Ca3Ni7B2 (R-3m): theory against experiment

Volume. Calculations give 13.59 Å³/atom with PBE and 13.2 Å³/atom with r²SCAN. Experiment gives 13.71 Å³/atom (diffraction).

Lattice constant c. Calculations give 21.27 Å with PBE. Experiment gives 21.433 Å (diffraction).

Lattice constant a. Calculations give 5.129 Å with PBE. Experiment gives 5.157 Å (diffraction).